DFT results

[SevenNet-0 (machine-learned potential)] HfZrTa3NbC6 in #8, uniaxial strain ∥ [001]: +1.5%: volume = 11.8 A^3/atom
[DFT (PBE)] TiRuIrAl in P4mm, +1.2% biaxial strain in the (110) plane: volume = 14.4 A^3/atom
[GFN1-xTB (tight binding)] ZrTi5C2N2 in #5: volume = 11.6 A^3/atom
[MACE-MPA-0 (machine-learned potential)] LaCu2 in #191: volume = 21.1 A^3/atom; vs experimental value: volume = 20.76 Å³/atom (diffraction)
[DFT (PBE)] rutile MoO2: volume = 11.6 A^3/atom; vs experimental value: volume = 11.02 Å³/atom (diffraction)
[GFN1-xTB (tight binding)] Ge5Si3 in #8, uniaxial strain ∥ [100]: +3%: volume = 23.7 A^3/atom
[DFT (r2SCAN)] MgSn5O6 in Cm, +2.4% uniaxial strain along [010]: volume = 17.7 A^3/atom
[DFT (PBEsol)] Fe7Co5Ni2 in #10, uniaxial strain ∥ [001]: +1%: volume = 11.0 A^3/atom
[PET-OMat-S (machine-learned potential)] Ta3VS10 in #99: volume = 33.4 A^3/atom
[PET-OMAD-S (machine-learned potential)] In5NP2As2 in #160: volume = 24.4 A^3/atom
[PET-MAD-S 1.6+D3(BJ) (machine-learned potential)] NaCl-type SrO: volume = 17.0 A^3/atom; vs experimental value: volume = 17.01 Å³/atom (diffraction)
[SevenNet-l3i5 (machine-learned potential)] AgCo2Ni in #139: volume = 12.7 A^3/atom